First-principles data

| crystal | symmetry | system | functional | remark | result | expt. |
|---|---|---|---|---|---|---|
| (0 0 1) InAs surface | P4_2/mnm | 4.3 Å film | WC | - | conduction band minimum below the vacuum level 3.72 eV | InAs (zincblende, F-43m): electron affinity = 4.9 eV (298 K) |
| chalcopyrite MgSiAs2 | - | Sc-for-Mg substitution (Sc_Mg), 1 in 16 | HSE06 hybrid DFT | doubtful: the k-mesh, or the interpolation on it, may be too coarse | calculated width of the largest electronic gap close to EF 1.572 eV; maximum site-projected spin moment 0.046 μB | undoped MgSiAs2 (I-42d): optical gap = 1.83 eV (at an unstated temperature) |
| TiTaC2 | I4_1/amd | N-for-C substitution (N_C), 1 in 16 | DFT (PBEsol) | doubtful | energy of substitution -1.60 eV | - |
| (10-10) NaTl2CrCl6 surface | P-3m1 | 17.9 Å film | r2SCAN meta-GGA | - | maximum site-projected spin moment 2.818 μB | - |
| MgLaRu | P31m | neutral H in an interstitial position (H_i), 27-atom cell | r2SCAN+D3(BJ)-ATM | - | electronic DOS in a window of about ±0.4 eV centered on the Fermi energy 0.497 states/eV per atom | - |
| (1 1 0) Co4Pt4Ni surface | I4/mmm | 11.2 Å film | r2SCAN meta-GGA | - | total magnetic moment per atom 1.16 Bohr magnetons per atom | - |
| YbNiSb half-Heusler | - | Al-for-Ni substitution (Al_Ni), 1 in 8 | DFT (PBEsol) | doubtful | electronic DOS in a window of about ±0.4 eV centered on the Fermi energy 4.631 states/eV per atom; M_tot per cell 2.135 μB | - |
| Al8PAs5Sb2 | Cm | - | HSE06 hybrid DFT | - | calculated width of the largest electronic gap close to EF 1.082 eV; calculated energy gap between occupied and unoccupied states 1.082 eV | - |
| La3Pd2CuAl3 | P-62m | (10-10) surface, 6.3 Å film | HSE06 hybrid DFT | - | vacuum work function 2.46 eV | - |
| Zr4Zn2S | C2/m | - | DFT (PBEsol) | - | ΘD (elastic) 356.0 K | - |
| TiCoSi | P-62m | Cd-for-Si substitution (Cd_Si) (next to 3 Co and 6 Ti), 1 in 9 | r2SCAN+SOC | doubtful: the average over energy may be far from the value at the Fermi level itself, and can even change the other way | electronic DOS in a window of about ±0.4 eV centered on the Fermi energy 0.648 states/eV per atom | - |
| L12 ZrPt3 | Pm-3m | - | r2SCAN meta-GGA | - | electronic DOS in a window of about ±0.4 eV centered on the Fermi energy 0.280 states/eV per atom | - |
| Pt4Pd4Bi | I4/mmm | - | r2SCAN meta-GGA | - | unit-cell parameter a 8.519 Å; c lattice constant 3.966 Å; calculated density 16.33 g cm⁻³; mean distance to the closest neighbouring atom 2.778 Å; separation of the closest pair of atoms 2.764 Å | - |
| (0 0 1) RbSnCl3 surface | P2_1/m | 7.8 Å film | DFT-LDA | - | conduction band minimum below the vacuum level 2.04 eV | - |
| TaZn8 | I4/mmm | - | DFT (PBEsol) | - | atomic volume 14.2 Å3/atom | - |
| SnMoTe4 | P-6m2 | - | HISS | doubtful | electronic DOS in a window of about ±0.4 eV centered on the Fermi energy 0.319 states/eV per atom | - |
| Ag2In2GeO6 | C2/m | (110) surface, 9.4 Å film | DFT-LDA | doubtful: it includes the strain energy of another functional's geometry | surface energy 1.11 J m⁻² | - |
| BaGdO3 | R-3c | neutral Gd vacancy (V_Gd), 30-atom cell, from the pure elements | MACE-MPA-0 (machine-learned potential) | - | defect formation enthalpy ΔHf 12.87 eV | - |
| anti-NiAs-type NbN | - | Ba-for-Nb substitution (Ba_Nb), 1 in 24 | HISS | - | electronic DOS in a window of about ±0.4 eV centered on the Fermi energy 0.158 states/eV per atom | - |
| NbB2 | P-3m1 | - | HSE06 hybrid DFT | - | electronic DOS in a window of about ±0.4 eV centered on the Fermi energy 0.295 states/eV per atom | - |
| (10-10) CdZn2S2Se surface | P6_3mc | 6.8 Å film | HSE06 hybrid DFT | - | ionization potential 6.42 eV | - |
| Ac2S2Te | P-3m1 | - | r2SCAN+D4 | - | harmonic average of the effective mass of holes over crystal directions 0.549 m₀ | - |
| In3GaAs4 | Pm | neutral In vacancy (V_In) (site 1 of 3), 32-atom cell | r2SCAN meta-GGA | - | mean outward relaxation of the nearest neighbours around the defect -0.274 Å; maximum atomic displacement in the host lattice 0.450 Å | - |
| (1 0 0) Y4AsTe3 surface | I4/mmm | 6.0 Å film | N12 | doubtful: it includes the strain energy of another functional's geometry | surface energy 0.33 J m⁻² | - |